First-principles data

* rock-salt TiC in Fm-3m: DFT-PBEsol average DOS within approximately ±0.4 eV of the Fermi level 0.163 states/eV per atom, orientationally averaged unscreened plasma frequency 3.601 eV, product of resistivity and electron mean free path, averaged over directions 23.47 10⁻¹⁶ Ω m²
* MoSi3C4 in P3m1: GFN1-xTB (tight binding) atomic volume 12.0 A^3/atom
* ZrSc3Ru4 in Im-3m: DFT-PBEsol heat of formation -0.56 eV atom⁻¹
* CuAu-ordered GaAlAs2 in P-4m2: DFT-PBEsol unit cell dimension a 4.011 Å, cell length c 5.660 Å, ρ 4.496 g/cc, average distance from each atom to its closest neighbor 2.454 Å, min. As–1NN distance 2.453 Å, distance from As to its farthest first-shell neighbor 2.456 Å
* Tl2InGaSe4 in I-42m: rev-vdW-DF2 direction-averaged hole mass m_h (harmonic mean) 0.450 mₑ
* LiCa3 in Pm-3m: DFT-PBEsol heat of formation 0.06 eV atom⁻¹
* Nb in Im-3m: optB86b-vdW average DOS within approximately ±0.2 eV of the Fermi level 1.507 states/eV per atom, mean Fermi velocity ⟨v_F⟩ 5.654 10⁵ m/s, orientationally averaged unscreened plasma frequency 9.371 eV, product of resistivity and electron mean free path, averaged over directions 3.860 10⁻¹⁶ Ω m²; vs experimental value: plasma energy = 7.21 eV (from infrared Drude fit, optical), product of resistivity and mean free path = 3.7 10⁻¹⁶ Ω m² (the empirical constant of Goodman and Kuhn)
* rhombohedral trinickel disulphide: PET-OMAD-S (machine-learned potential) atomic volume 12.8 A^3/atom; vs experimental value: volume = 13.50 Å³/atom (diffraction)
* PtCuAl3 in P3m1: EAM (force field) Hill-averaged shear modulus G_H 12.55 GPa, isotropic Young's modulus in the Voigt–Reuss–Hill (VRH) scheme 35.93 GPa, elastic stiffness constant C11 108.4 GPa, elastic stiffness constant C12 99.79 GPa, elastic stiffness constant C13 59.99 GPa, elastic stiffness constant C33 130.8 GPa
* palladium, under an applied pressure of 2 GPa: PET-OMAD-S (machine-learned potential) atomic volume 14.4 A^3/atom; vs experimental value: Pd (Fm-3m) at ambient pressure: volume = 14.71 Å³/atom (diffraction)
* Mg2AgPdSb2 in P-4m2: DFT (LDA) (remark: doubtful) average DOS within approximately ±0.4 eV of the Fermi level 0.309 states/eV per atom
* Sr2PI in R-3m: DFT-PBEsol (remark: without LO-TO splitting) highest Γ-point phonon frequency 225 cm⁻¹
* rock-salt sodium bromide, under an applied pressure of 1 GPa: PET-OMAD-S (machine-learned potential) atomic volume 25.0 A^3/atom; vs experimental value: NaBr (Fm-3m) at ambient pressure: volume = 26.64 Å³/atom (diffraction)
* Cd2ZnS3 in P3m1: PBE+D3 atomic volume 23.3 A^3/atom
* hcp Mg in P63/mmc: DFT-PBE average DOS within approximately ±0.2 eV of the Fermi level 0.382 states/eV per atom, mean Fermi velocity ⟨v_F⟩ 9.969 10⁵ m/s, orientationally averaged unscreened plasma frequency 7.750 eV, basal-plane Drude plasma energy ħω_p 7.537 eV, Drude plasma energy ħω_p along the c axis 8.159 eV, product of resistivity and electron mean free path, averaged over directions 9.437 10⁻¹⁶ Ω m²
* GaAl3Sb4 in P-4m2: GW (G0W0 from PBE) theoretical electronic band gap 1.32 eV